DFT results

Experiment gives Co3InN (Pm-3m) a = 3.854 Å (powder diffraction). With r2SCAN meta-GGA, we obtain for antiperovskite Co₃InN a density of 9.095 g/cm³, a mean distance to the nearest neighbour of 2.069 Å, a lattice constant a of 3.821 Å and a mean distance from the In site to its 12 nearest neighbours of 2.702 Å. With r2SCAN meta-GGA, we obtain for B2 MnNi (Pm-3m) ([110] axis strained uniaxially by -0.8%) a density of 7.584 g/cm³, a mean distance to the nearest neighbour of 2.524 Å, a shortest distance from Ni to its first shell of neighbours of 2.524 Å, a longest distance from Ni to its first shell of neighbours of 2.533 Å and a mean transverse strain of 0.243 %. Calculations on PbSe₃Te₂Zn₄ (Cm) with DFT (PBEsol) yield a density of 5.978 g/cm³, a mean distance to the nearest neighbour of 2.519 Å, a lattice constant a of 21.13 Å, a lattice constant b of 4.201 Å, a lattice constant c of 6.126 Å and a β of the conventional cell of 101.0 °. With r2SCAN meta-GGA, we obtain for Al₅Ir₄W (P4/mmm) a density of 13.15 g/cm³, a mean distance to the nearest neighbour of 2.599 Å, a lattice constant a of 2.969 Å, a lattice constant c of 15.58 Å and a mean distance from the W site to its 12 nearest neighbours of 2.810 Å. With r2SCAN meta-GGA, we obtain for Hf₃InN (Pm-3m) a density of 12.58 g/cm³, a mean distance to the nearest neighbour of 2.405 Å, a lattice constant a of 4.443 Å and a mean distance from the Hf site to its 2 nearest neighbours of 2.221 Å. With r2SCAN meta-GGA, we obtain for ordered Sn₀.₇₅Si₀.₂₅O₂ (C2/m) a density of 6.507 g/cm³, a mean distance to the nearest neighbour of 1.897 Å, a lattice constant a of 9.111 Å, a lattice constant b of 6.152 Å, a lattice constant c of 4.664 Å and a β of the conventional cell of 90.08 °. With r2SCAN meta-GGA, we obtain for Hf₂NSc (P6₃/mmc) a density of 9.772 g/cm³, a mean distance to the nearest neighbour of 2.502 Å, a lattice constant a of 3.228 Å, a lattice constant c of 15.66 Å and a mean distance from the Sc site to its 12 nearest neighbours of 3.229 Å. With r2SCAN meta-GGA, we obtain for Ta2ZrWC3 (R3m) a density of 12.75 g/cm³, a mean distance to the nearest neighbour of 2.186 Å, a lattice constant a of 3.157 Å, a lattice constant c of 30.47 Å and a mean distance from the Zr site to its 6 nearest neighbours of 2.314 Å. Calculations on ordered Ga₀.₄Al₀.₆P₀.₆Sb₀.₄ (R3m) with r2SCAN meta-GGA yield a density of 3.898 g/cm³, a mean distance to the nearest neighbour of 2.437 Å, a lattice constant a of 4.057 Å, a lattice constant c of 49.91 Å and a mean distance from the Sb site to its 4 nearest neighbours of 2.586 Å. With r2SCAN meta-GGA, we obtain for Al₂CaRu (P4/mmm) a density of 4.470 g/cm³, a mean distance to the nearest neighbour of 2.715 Å, a lattice constant a of 3.115 Å, a lattice constant c of 7.468 Å and a mean distance from the Al site to its 5 nearest neighbours of 2.605 Å. As measured, AgPSr (P63/mmc) has a = 4.409, c = 8.23 Å (diffraction). With r2SCAN meta-GGA, we obtain for AgPSr (P6₃/mmc) a density of 5.375 g/cm³, a mean distance to the nearest neighbour of 2.792 Å, a lattice constant a of 4.407 Å, a lattice constant c of 8.319 Å and a mean distance from the Sr site to its 12 nearest neighbours of 3.286 Å. Calculations on Rb2SeSO5 (P1) with HSE06 hybrid DFT yield a density of 3.038 g/cm³, a mean distance to the nearest neighbour of 1.878 Å, a lattice constant a of 5.184 Å, a lattice constant b of 5.556 Å, a lattice constant c of 7.525 Å and a mean distance from the Rb site to its first shell of neighbours of 3.068 Å. Calculations on GaGeTaZn (I-4m2) with r2SCAN meta-GGA yield a density of 10.40 g/cm³, a mean distance to the nearest neighbour of 2.641 Å, a lattice constant a of 3.735 Å, a lattice constant c of 8.900 Å and a mean distance from the Ge site to its 12 nearest neighbours of 2.817 Å. Calculations on ordered HgGe₀.₅Si₀.₅As₂ (I-42m) with r2SCAN meta-GGA yield a density of 6.677 g/cm³, a mean distance to the nearest neighbour of 2.469 Å, a lattice constant a of 5.700 Å, a lattice constant c of 12.27 Å and a mean distance from the Hg site to its 4 nearest neighbours of 2.617 Å. With DFT (PBEsol), we obtain for AgCu₂ (I4/mcm) a density of 8.891 g/cm³, a mean distance to the nearest neighbour of 2.444 Å, a lattice constant a of 5.641 Å, a lattice constant c of 5.516 Å and a mean distance from the Cu site to its 15 nearest neighbours of 2.938 Å. When GaAsO4 (C2221) is measured, a = 7.059, b = 7.089, c = 7.098 Å (powder X-ray diffraction, on the paper's own axes). When GaAsO4 (hexagonal, P3121) is measured, the density is 4.2 g/cm³ (calculated from X-ray cell). With HSE06 hybrid DFT, we obtain for gallium arsenate (GaAsO₄) (C222₁) a density of 3.644 g/cm³, a mean distance to the nearest neighbour of 1.701 Å, a lattice constant a of 7.230 Å, a lattice constant b of 7.236 Å, a lattice constant c of 7.268 Å and a mean distance from the As site to its 4 nearest neighbours of 1.676 Å. With r2SCAN+D3(BJ), we obtain for ordered AgBr₀.₅I₀.₅Cl (P1) a density of 4.976 g/cm³, a mean distance to the nearest neighbour of 2.544 Å, a lattice constant a of 7.335 Å, a lattice constant b of 7.510 Å, a lattice constant c of 7.752 Å and a mean distance from Cl to its 2 nearest neighbours of 2.504 Å. Calculations on BiCdLi₂MgSb (Pmm2) with r2SCAN meta-GGA yield a density of 5.231 g/cm³, a mean distance to the nearest neighbour of 2.900 Å, a mean distance from Bi to its 8 nearest neighbours of 2.933 Å and a mean distance from Sb to its 8 nearest neighbours of 2.901 Å. With r2SCAN meta-GGA, we obtain for Nb₅W (C2/m) a density of 10.20 g/cm³, a mean distance to the nearest neighbour of 2.808 Å, a lattice constant a of 10.40 Å, a lattice constant b of 3.266 Å, a lattice constant c of 6.566 Å and a β of the conventional cell of 108.7 °. Calculations on MgGePAs (I212121) with r2SCAN meta-GGA yield a density of 3.613 g/cm³, a mean distance to the nearest neighbour of 2.418 Å, a lattice constant a of 5.819 Å, a lattice constant b of 5.899 Å, a lattice constant c of 10.86 Å and a mean distance from the Ge site to its 4 nearest neighbours of 2.385 Å. Calculations on Hg4Bi7Sb (P3m1) with r2SCAN meta-GGA yield a density of 9.911 g/cm³, a mean distance to the nearest neighbour of 3.115 Å, a lattice constant a of 8.986 Å, a lattice constant c of 5.719 Å, a mean distance from Sb to its 6 nearest neighbours of 3.119 Å and a mean distance from Bi to its 6 nearest neighbours of 3.197 Å. Calculations on Ca₂O₃Zn (Pnma) with HSE06 hybrid DFT yield a density of 4.248 g/cm³, a mean distance to the nearest neighbour of 2.111 Å, a lattice constant a of 7.050 Å, a lattice constant b of 3.268 Å, a lattice constant c of 13.13 Å and a mean distance from the Ca site to its first shell of neighbours of 2.432 Å. With r2SCAN meta-GGA, we obtain for Sc2MoC2 (C2/c) a density of 4.962 g/cm³, a mean distance to the nearest neighbour of 2.127 Å, a lattice constant a of 5.475 Å, a lattice constant b of 9.780 Å, a lattice constant c of 5.489 Å and a β of the conventional cell of 107.1 °. With r2SCAN meta-GGA, we obtain for I₃Mg₃P (Pm) a density of 3.315 g/cm³, a mean distance to the nearest neighbour of 2.609 Å, a lattice constant a of 7.205 Å, a lattice constant b of 4.384 Å, a lattice constant c of 7.685 Å and a β of the conventional cell of 90.09 °.